Calculated properties

| Formula | Symmetry | System | Method | Remark | WF [eV] | observed |
|---|---|---|---|---|---|---|
| TaW6 | R-3 | (10-10) surface, 10.3 Å film | r²SCAN+rVV10 | - | 4.68 | - |
| Nb4AlB | P4/mcc | (101) facet, 7.7 Å thick | DFT-PBEsol | - | 3.89 | - |
| PtPd | P-6m2 | (11-20) facet, 4.1 Å thick | DFT-PBEsol | - | 5.13 | - |
| TiNbVIr | - | (110) film, t ≈ 13 Å, outermost Ir atoms replaced with Co | DFT-HSE06 | - | 4.30 | - |
| Sr2Cu | Pnma | (010) surface, 4.3 Å film | DFT-HSE06 | - | 2.54 | - |
| AgAl3 | Pmmn | (100) surface, 7.3 Å film | DFT-PBEsol | - | 4.13 | - |
| BaRh2Ge2 | I4/mmm | (101) surface, 7.9 Å film | HISS | - | 3.85 | - |
| TaIr5 | Cmmm | (010) facet, 17.4 Å thick | DFT-PBEsol | - | 5.10 | - |
| Ba2Cu3BiO6 | P4/mmm | (101) facet, 7.3 Å thick | DFT-PBEsol | - | 3.34 | - |
| monoclinic 1T'-tungsten(IV) telluride | - | sheet, 4 layers thick | HSE06+D3(BJ) | doubtful | 4.66 | WTe2 (Pmn21): work function 4.9 eV ((001) face, laser ARPES) |
| C14 MgIr2 | - | (10-10) facet, 4.5 Å thick | DFT-PBEsol | - | 4.30 | - |
| La3Ni3Ge2 | Cmcm | (001) facet, 7.9 Å thick | optB88-vdW | - | 2.90 | - |
| CaNi2Ga | P63/mmc | (10-10) facet, 7.1 Å thick | DFT-PBEsol | - | 3.51 | - |
| SrCo2Ga2 | I4/mmm | (100) surface, 8.3 Å film | DFT-HSE06 | - | 3.57 | - |
| LaPtGa2 | - | (001) film, film thickness ~9 Å, plane indexed on the ordered lattice, In replacing the outermost Ga atoms | DFT-HSE06 | - | 4.25 | - |
| NpAsS | P4/nmm | (100) facet, 3.8 Å thick | DFT-r2SCAN | - | 4.95 | - |
| theta-CuGa2 | P4/mmm | (001) surface, 17.3 Å film | DFT-PBEsol | - | 4.75 | - |
| HfNbInC | P-3m1 | (11-20) facet, 4.8 Å thick | DFT-HSE06 | - | 3.77 | - |
| La3Pd | Pnma | (100) facet, 7.2 Å thick | DFT-r2SCAN | - | 2.85 | - |
| Ir2Pt | I4/mmm | (100) facet, 6.8 Å thick | MS-B86bl | - | 4.91 | - |
| NbMo8 | I4/mmm | (110) facet, 20.0 Å thick | DFT-HSE06 | - | 4.58 | - |
| W7Co6 | R-3m | (10-11) facet, 4.1 Å thick | DFT-PBEsol | - | 4.68 | - |
| Au5Cu4Ge | P4/mmm | (101) facet, 9.2 Å thick | vdW-DF | - | 4.28 | - |
| BaYBi | I4/mmm | (001) facet, 9.1 Å thick | HSEsol | - | 1.92 | - |